DFT results

1. nickel tantalate (Pnnm, #58): r²SCAN+U (remark: the magnetic order is undecided) largest atomic moment 1.71 μB, magnetisation 0.00 T, lead of parallel spins over the best other order -0.2 meV per magnetic atom; vs experiment: NiTa2O6 (P42/mnm): ordered moment = 1.6 μB (for Ni, 1.5 K, neutron powder diffraction)